Simulation summary

calcite-type VBO3 by r²SCAN+U+rVV10 -> modulus of elasticity in shear 98 GPa, E-modulus 254 GPa
rubidium sodium aluminum telluride (RbNaAl2Te4) (P4/mcc, tetragonal), carriers: electrons, per-atom: 0.1 by DFT (r2SCAN) -> r2SCAN superconducting Tc for n-type doping of 0.1 electrons/atom 13.2 K, r2SCAN-based critical temperature for superconductivity in anisotropic theory under n-type doping of 0.1 electrons per atom 14.0 K, r2SCAN λep at 0.1 e⁻/atom doping 1.70, α²F-weighted log-average phonon energy from r2SCAN with 0.1 excess electrons per atom 8.0 meV
indium titanium oxide (In2TiO5) (Pnma, orthorhombic) by r²SCANh, of the electrons alone, at long wavelengths -> Δn 0.120, refr. index 2.159
Sc2PdGa8 intermetallic (P4/mmm, tetragonal), (101) facet by DFT (r2SCAN) -> workfunction 4.11 eV
Ni2SmB2C (I4/mmm, tetragonal) by DFT (r2SCAN) -> modulus of elasticity in shear 79 GPa, E-modulus 209 GPa
Y4ScRu3 intermetallic (P4/mmm, tetragonal) by DFT (r2SCAN) -> formation energy -0.24 eV/atom
W15Te6Se10S14 (P-6, hexagonal), gap: HSE06, wavelength: 589, thickness: 500 by r²SCAN+rVV10 with independent particles and HSE06's gap, at long wavelengths -> static refractive index in the independent-particle approximation 3.46, IPA birefringence Δn(0) in the static limit 0.777
platinum gallium oxide (PtGa2O5) (C2/m, monoclinic), temperature: 300 by DFT (r2SCAN) -> lattice thermal conductivity along the c axis at 300 K (BTE, r2SCAN) 14.79 W m-1 K-1
In2SeS (R3m), (11-20) surface by DFT (r2SCAN) -> surface energy σ 0.65 J m⁻²
bismuth manganese oxide (BiMnO3) (R3, rhombohedral) by r²SCAN+U -> total magnetic moment per atom 0.80 Bohr magnetons per atom; vs experiment: BiMnO3 (monoclinic distorted perovskite, C2/c): saturation moment per atom = 0.784 μB (magnetization)
HfSrGeO5 (C2/c, monoclinic) by DFT (r2SCAN) -> bulk modulus 112 GPa
Pd4Na8TeS7 (Cm, monoclinic) by HSE06 with spin-orbit coupling -> HSE06 band gap including spin-orbit coupling 0.73 eV, HSE06 spin splitting at the valence band maximum 269 meV, linear spin-splitting coefficient at the valence band maximum (HSE06) 1.76 eV Å, relative weight of the Rashba component in the HSE06 valence-band-edge spin texture 50 %, single-axis spin fraction at the valence band edge in HSE06 100 %, HSE06-calculated overall uniaxial share of spin polarisation at the valence band edge 100 %
rubidium iridium niobium oxide (RbIrNbO6) (P2, monoclinic) by DFT (r2SCAN) -> formation energy -1.82 eV/atom
CuHgZnGaTe4 (I-4) by DFT (r2SCAN) -> volume per atom 29.5 Å^3/atom
CaTa3O6 (Immm) by r²SCAN, for the best-conducting or the mean polarisation -> photon energy for an interband contribution of 1 to the imaginary permittivity (light polarized along the best-conducting direction or polarization-averaged) 0.42 eV, Epl of the lowest plasmon mode (best-conducting or average polarization) 0.96 eV
gallium aluminum antimonide (GaAl3Sb4) (P-43m, cubic), (110) facet by r²SCAN+rVV10 -> surface energy σ 0.75 J m⁻²
GeB4O8 (C2, monoclinic) by DD-r²SCANH with spin-orbit coupling -> calculated bandgap energy 9.88 eV
Cu4LiB9C12N9I5 (P1, triclinic) by r²SCAN+rVV10 -> D_calc 3.76 g/cm^3, E_hull (compound itself excluded from the hull) 44 meV atom⁻¹, cohesive energy 6.14 eV/atom
strontium lead zirconium oxide (Sr2PbZrO6) (P2_1/c, monoclinic) by r²SCAN's harmonic phonons -> fixed-lattice zero-point renormalisation (ZPR) of the bandgap using r2SCAN phonons -416 meV, electron–phonon band gap shift at 300 K from r2SCAN phonons, excluding thermal expansion -518 meV
ScZr6N8 (Fm-3m) by DFT (r2SCAN) -> relative width of the superconducting gap distribution on the Fermi surface in r2SCAN, with any spin-orbit coupling correction 19 %, defect-free London length λL calculated with r2SCAN, including the spin-orbit correction if any 44 nm, coherence length ξ of the defect-free superconductor from r2SCAN, with any correction for spin-orbit interaction 478 nm, λ × mean-squared phonon energy from r2SCAN (SOC correction included, if any) 975 meV², r2SCAN logarithmically averaged phonon energy ħω_log, with the spin-orbit coupling correction if any 36.7 meV, thermodynamic critical field Hc at 0 K 12 mT
CdMgSi2As4 (I-4, tetragonal) by DFT (r2SCAN) -> D_calc 4.32 g/cm^3, E_hull (compound itself excluded from the hull) -2 meV atom⁻¹, cohesive energy 3.26 eV/atom
Rb2Si2O5 (C2/c) by DFT-PBEsol -> bulk modulus 27 GPa
manganese cobalt aluminum silicide (Mn2Co4AlSi) (R-3m, rhombohedral) by DFT (r2SCAN) -> total magnetic moment per atom 1.13 Bohr magnetons per atom
cesium rubidium oxide (Cs2Rb4O) (I4_1/acd, tetragonal) by DFT (r2SCAN) -> formation energy -0.46 eV/atom
tetragonal rutile SnO2 by hybrid DFT (HSE06) -> calculated min. direct gap 2.93 eV, D_calc 6.94 g/cm^3, E_hull (compound itself excluded from the hull) -458 meV atom⁻¹; vs experiment: band gap = 3.5 eV (n-type electrode), density = 6950 kg/m³ (tetragonal, 293 K)
rhodium lead germanide (Rh3PbGe2) (P-62m, hexagonal) by DFT (r2SCAN) -> D_calc 10.41 g/cm^3, cohesive energy 4.87 eV/atom, density of states at the Fermi energy 0.352 per eV per atom
Ti2Nb3Al intermetallic (P-3m1, trigonal) by DFT (r2SCAN) (remark: the magnetic order is undecided) -> max. atomic moment 0.18 μ_B, μ_0M_s 0.00 T, magnitude of the spin polarization at the Fermi level 0.00 %, energy gain of the FM state over the most stable alternative spin configuration 0.0 meV per magnetic atom
Cu2TlRbGe2S6 (P4cc, tetragonal), temperature: 300 by Boltzmann equation in PET-MAD, on a structure that the potential relaxed and DFT didn't -> coherence fraction κC/κL at 300 K (MLIP, BTE) 51.53 %, four-phonon scattering fraction for heat-carrying phonons at 300 K (BTE, MLIP) 17.8 %, κ-weighted median phonon MFP (MLIP, BTE, 300 K) 2.7 nm, lattice thermal conductivity κa at 300 K (Boltzmann transport, ML potential) 0.24 W m-1 K-1, b-axis lattice thermal conductivity at 300 K (machine-learned interatomic potential, phonon BTE) 0.24 W m-1 K-1, lattice thermal conductivity along [001] at 300 K obtained by solving the BTE with MLIP force constants 1.09 W m-1 K-1
lutetium titanium tin oxide (Lu4TiSn3O14) (R-3m, rhombohedral) by hybrid DFT (HSE06) -> calculated bandgap energy 4.60 eV
SiS2F12 (P-3) by r²SCAN+rVV10 -> formation energy -2.33 eV/atom
K2NaAgAl4S8 (P212121) by r²SCAN+rVV10 -> modulus of elasticity in shear 19 GPa, E-modulus 50 GPa
potassium mercury aluminum telluride (KHg2AlTe4) (P3_121, trigonal), temperature: 200 by DFT (r2SCAN) -> lattice thermal conductivity along the c axis at 200 K (BTE, r2SCAN) 0.21 W m-1 K-1